Calculated properties

We ran r2SCAN on a neutral Pb-on-Ti antisite (site 2 of 2) in Ti6GaPb (P-6m2) (24-atom cell) and found that its average DOS within approximately ±0.4 eV of the Fermi level is 1.046 states/eV per atom. When the (111) surface of W (Im-3m) (10.9 Å film) is calculated with MEAM (force field), the surface energy γ is 4.01 J/m2. Experiment gives W (Im-3m) a mean surface energy of 2.9 J/m². We ran rev-vdW-DF2 on a 2D sheet of alpha-SnO (2 layers) and found that its ionization potential is 4.77 eV. In experiments on SnO (P4/nmm), the ionisation energy is 4.65 eV (film, p-type, measured in air, photoelectron spectroscopy in air). When rhombohedral MnSnO3 (R3c) is calculated with PET-OMat-S (machine-learned potential) (remark: not the ground state), the V/N is 12.3 Å³ per atom. As measured, MnSnO3 (R-3) has a volume of 12.02 Å³/atom (diffraction). When orthorhombic ordered Hf0.5Ti0.5VO4 (Immm) is calculated with PBE, the magnetization M is 0.17 μ_B/atom. When the (001) surface of MnP-type NiSi (Pnma) (11.2 Å film) is calculated with AM05, the work function φ is 4.25 eV. Measurements on NiSi (Pnma) find a work function of 4.82 eV. We ran r2SCAN on the (110) surface plane of tetragonal ordered Hf0.5Ti0.5N (P4/mmm) (8.7 Å film) and found that its work function φ is 2.07 eV. When a neutral O interstitial in LiBC (P63/mmc) (54-atom cell) is calculated with PBE0@PBE, the computed largest eigenvalue gap in the neighborhood of the Fermi level is 2.175 eV and the computed energy of the lowest unoccupied state relative to the highest occupied state is 2.175 eV.